Simulation summary

Task: estimate the r2SCAN result for Cd1 N2 Si1 (R-3m, rhombohedral).
Answer: density of states within about 0.2 eV of the Fermi level 0.165 states/eV per atom and mean Fermi velocity 2.221 10⁵ m/s

As measured, unstrained ZnS (4-layer polytype, P63mc) has a volume of 19.81 Å³/atom (diffraction).
Task: estimate the PET-MAD-S 1.6 (machine-learned potential) result for 4H-ZnS (P63mc) (-1% uniaxial strain along [1-100]).
Answer: volume 20 Å³ per atom

Q: What does MACE-MPA-0 (machine-learned potential) give for Cu2 Mn1 Ni5 (I4/mmm, tetragonal)?
A: The volume is 11 Å³ per atom.

Q: What does r2SCAN give for Be1 Se2 Zn1 (Cm, monoclinic) (+1.6% uniaxial deformation along [010])?
A: The mean electron effective mass is 0.19 electron masses.

Q: What does PBEsol give for Ag5 Ni2 Ru1 Ti2 (P4/mmm, tetragonal)?
A: The elastic constant C13 is 122.1 GPa, the elastic constant C33 is 194.8 GPa, the elastic constant C44 is 85.69 GPa, the largest spin moment on one atom is 1.150 μB, the Poisson's ratio (Hill average) is 0.337 and the longitudinal speed of sound in a polycrystal is 4.728 km/s.

Q: What does GW (G0W0 from r2SCAN) give for cation-ordered rock-salt lithium orthoniobate?
A: The onset of strong absorption (10 per μm) is 6.703 eV, the reflectance at 589 nm is 10.09 %, the refractive index at 589 nm is 1.931, the extinction coefficient at 589 nm is 0.000, the refractive index at 193 nm is 2.572 and the extinction coefficient at 193 nm is 0.028.

Q: What does rev-vdW-DF2 give for Ti2VSe6 (C2/m) (on the lattice of Mo2VSe6)?
A: The mean distance to the nearest neighbour is 2.501 Å and the mean distance from the Ti site to its 8 nearest neighbours is 2.719 Å.

Experimentally, GeO2 (rutile, P42/mnm) has a band gap of 4.68 eV.
Task: estimate the HSE06 result for α-PbO2-type germania (Pbcn, orthorhombic).
Answer: computed band gap 4.1 eV

Q: What does r2SCAN give for C2 F3 N1 (Cmc21, orthorhombic) (at a pressure of 3 GPa)?
A: The computed smallest direct gap is 7.431 eV.

Q: What does PET-OMat-S (machine-learned potential) give for MgZn6Te7 (R3m) (+2.25% biaxial strain in the (11-20) plane)?
A: The energy relative to the unstrained cell is 7.150 meV/atom and the mean in-plane stress, positive in tension is 1.699 GPa.

Task: estimate the PBE0 result for Be1 Pb5 S3 Se3 (P3m1, trigonal).
Answer: computed band gap 1.9 eV

Task: estimate the HSE06+D3(BJ) result for vanadium ditelluride (R3m, rhombohedral) (at a pressure of 0.5 GPa).
Answer: density of states within about 0.2 eV of the Fermi level 0.121 states/eV per atom, spin polarisation near the Fermi level 54.44 % and largest spin moment on one atom 1.451 μB

Task: estimate the SevenNet-l3i5 (machine-learned potential) result for Cu2 Ga2 O5 Se2 Sr3 (I4/mmm, tetragonal) (ε = +1% along [100], all other strain components zero).
Answer: energy relative to the unstrained cell 0.661 meV/atom and uniaxial stress, positive in tension 1.357 GPa

Q: What does HSE06 give for Fr1 Rb2 Sb1 Te4 (I-42m, tetragonal)?
A: The computed band gap is 1.6 eV.

Task: estimate the r2SCAN+rVV10 result for Cl7 I1 Mo2 O2 (P1, triclinic) (+1.5% (100) biaxial strain).
Answer: longest distance from O to its first shell of neighbours 1.697 Å and strain normal to the (100) plane -0.551 %

Task: estimate the HSE06 result for Ca2 Mg2 Se5 Sn1 (I4mm, tetragonal) (constrained to the Pb2SnMg2Se5 lattice).
Answer: computed smallest direct gap 0.973 eV

Q: What does r2SCAN give for CaLa3Ni2Si2 (P1)?
A: The formation energy is -0.5 eV per atom.

Task: estimate the LDA result for Al1 In6 Sb7 (R3, rhombohedral) (remark: without LO-TO splitting).
Answer: highest zone-center phonon frequency 298 cm⁻¹

Task: estimate the TM result for Ag1 O6 V2 (P-1, triclinic).
Answer: largest spin moment on one atom 0.448 μB

Q: What does DD-r2SCANH give for germanium(IV) fluoride (I-43m, cubic) (at a pressure of 2 GPa)?
A: The computed band gap is 12.1 eV.

Task: estimate the PBEsol result for Mg1 Se4 Zn3 (P3m1, trigonal).
Answer: volume 23 Å³ per atom

Task: estimate the HSE06 result for Pt2 S2 Se1 Te1 (P1, triclinic) (P1 ordering, 58% unlike pairs) (remark: doubtful: it includes the strain energy of another functional's geometry).
Answer: formation energy -0.4 eV per atom

Q: What does HSE06@PBE give for Mg2 N4 Si1 Sn1 (I-4, tetragonal) (ε = +2% along [001], all other strain components zero)?
A: The computed smallest direct gap is 3.532 eV.

Task: estimate the r2SCAN result for Hf3 Nb1 O8 (P-4m2, tetragonal).
Answer: volume 11 Å³ per atom